DFT results

[DFT-PBEsol] MgZnS₂ [R3m, No. 160], biaxially strained by -1.5% in the (0001) plane: volume per atom = 20 A^3/atom
[SG4] NiB₄ [R-3m, No. 166]: elastic stiffness c33 = 570.6 GPa, elastic stiffness c44 = 219.1 GPa, Poisson's ratio (Hill) = 0.242, longitudinal sound velocity vl (polycrystalline) = 10.14 km/s, aggregate shear-wave velocity VS = 5.920 km/s, elastic Debye temperature θD = 1014 K
[HSE06+D3(BJ)] BiSb₃STe₅ [Pm, No. 6]: formation energy = -0.2 eV atom⁻¹
[DFT-r2SCAN] Cd₈S₂Te₃Se₃ [P1, No. 1]: electron band mass = 0.11 m_e
[DFT-r2SCAN] ZnAu2Al [P4/mmm]: volume per atom = 16 A^3/atom
[DFT-r2SCAN] BaLu2As2 [I4/mmm]: electrical resistivity at 300 K = 91 μΩ cm
[DFT-r2SCAN] BaMgBiH [P4/nmm, No. 129]: a = 4.722 Å, cell length c = 9.593 Å, mass density = 5.770 g/cm3, average nearest-neighbour interatomic distance = 2.829 Å
[DFT-PBEsol] Cd₂InAl₃O₈ [R-3m, No. 166]: orientationally averaged effective hole mass (harmonic average) = 1.753 m_e, Hill shear modulus = 66.33 GPa, VRH Young's modulus = 175.8 GPa, elastic stiffness c11 = 252.9 GPa, elastic stiffness c12 = 104.6 GPa
[HSEsol] LaTaAs [P4/nmm], on the lattice of LaZrAs: computed electronic band gap = 0.0 eV
[DFT-HSE06] ZnInAsS [R3m, No. 160]: computed electronic band gap = 0.9 eV
[rev-vdW-DF2] 3R-LaCuO₂, biaxially strained by -2.4% in the (0001) plane (remark: doubtful: the differences between the cells may be largely numerical noise or rounding; without LO-TO splitting): maximum zone-center phonon frequency (no LO-TO splitting) = 623 1/cm [experiment: unstrained LaCuO2 (3-layer polytype, R-3m): highest zone-centre phonon = 652 cm⁻¹ (powder, Raman)]
[DFT-PBEsol] InCu2Sb [R-3m]: lowest zone-center optical phonon frequency (negative if imaginary) = 80.81 1/cm
[DFT-PBEsol] BaAu4Sb [F-43m]: mass density = 13.28 g/cm3, average nearest-neighbour interatomic distance = 3.011 Å, a = 8.060 Å, mean distance between the barium site and the 16 closest atoms = 3.379 Å
[DFT-HSE06] SrSc2ZrO6 [P-3m1]: computed minimum direct band gap = 4.849 eV
[Stillinger-Weber (force field)] CdZn₄S₂Te₃ [R3m, No. 160], (10-10)-plane biaxial strain: +1.6%, cell clamped out of plane (remark: without LO-TO splitting): maximum zone-center phonon frequency (no LO-TO splitting) = 405 1/cm
[AM05] ZrTi₂InB [P4/mmm, No. 123]: electronic DOS in a window of about ±0.2 eV centered on the Fermi energy = 0.716 states/eV per atom